With DFT (LDA), we obtain for a two-dimensional (2D) nanosheet of PbTiTe3 a density of electronic states g(E) within roughly 0.2 eV on either side of the Fermi level of 0.543 states/eV per atom. Calculations on Zn5C2Te in P-62m ((0001) plane strained biaxially by -2%) with DFT-PBE yield a lowest zone-center optical phonon frequency (negative if imaginary) of 44.22 cm-1. With PBE+D3, we obtain for MgSnN2 in R3m (on the lattice of MgGeN2) (remark: without LO-TO splitting) a top zone-centre optical mode of 746 cm-1. Calculations on HfZrTi2O8 in Cmm2 with DFT-HSE06 yield a theoretical bandgap energy of 3.90 eV. Calculations on Mg3SeTe2 in P3m1 with DFT (LDA) yield a stiffness matrix element C13 of 29.39 GPa, a stiffness matrix element C33 of 68.59 GPa and a stiffness matrix element C44 of 10.99 GPa. With LDA+U, we obtain for Pb2HfTiO6 in Fm-3m a theoretical bandgap energy of 2.46 eV. Calculations on K2NiF4-type C2S ((110) plane strained biaxially by -1%) with MACE-MPA-0 (machine-learned potential) yield a volume of 10.8 Å^3/atom. Experiment gives unstrained Ca2SiO4 (P21/c) a volume of 12.32 Å³/atom (diffraction). With DFT-PBEsol, we obtain for GeSi9 in I-4 (-1.6% biaxial strain in the (001) plane) an a-axis lattice constant of 8.484 Å, a lattice constant c of 5.521 Å, a crystallographic density D_x of 2.720 g/cm^3, an average nearest-neighbor distance ⟨d_NN⟩ of 2.341 Å, a shortest Si nearest-neighbour distance of 2.336 Å and a longest Si–neighbour distance in the first coordination sphere of 2.380 Å. Calculations on a two-dimensional (2D) nanosheet of WReO6 (+4.8% equibiaxial in-plane strain) with DFT-PBE yield an energy difference ΔE with respect to the unstrained lattice of 75.88 meV atom⁻¹ and an average in-plane stress σ_2D (+ tensile, − compressive) of 12.91 N/m. With DFT-r2SCAN, we obtain for TaNbN2 in Amm2 (-0.5% uniaxial strain along [100]) an a-axis lattice constant of 5.584 Å, a unit-cell parameter b of 2.964 Å, a lattice constant c of 15.40 Å, a crystallographic density D_x of 11.80 g/cm^3, an average nearest-neighbor distance ⟨d_NN⟩ of 2.196 Å and a shortest N nearest-neighbour distance of 2.186 Å. With SCC-DFTB (tight binding), we obtain for R8 Si in R-3 (+1% biaxial strain in the (0001) plane, other dimensions held) a lowest zone-center optical phonon frequency (negative if imaginary) of 137.2 cm-1. With RPBE, we obtain for TaNb in P4/nmm (P4/nmm order with 50% unlike pairs) a theoretical bandgap energy of 0.00 eV. Calculations on Tl2ClI in Amm2 (-3% uniaxial strain along [100]) with DFT (LDA) yield a volume of 31.3 Å^3/atom. With MACE-MPA-0 (machine-learned potential), we obtain for calcium pyrotantalate (Ca2Ta2O7) in Fd-3m a volume of 13.4 Å^3/atom. Measurements on Ca2Ta2O7 (Fd-3m) find a volume of 12.67 Å³/atom (diffraction). Calculations on MoVSe4 in Cmmm with DFT-PBE yield a magnetization M of 0.07 μB per atom. With PET-OMat-S (machine-learned potential), we obtain for Fe2CoPd in R-3m an arithmetic mean of the Voigt and Reuss shear moduli of 39.55 GPa, a polycrystalline Young's modulus (Hill) of 110.0 GPa, a stiffness matrix element C11 of 228.4 GPa, a stiffness matrix element C12 of 121.4 GPa, a stiffness matrix element C13 of 125.7 GPa and a stiffness matrix element C33 of 316.0 GPa.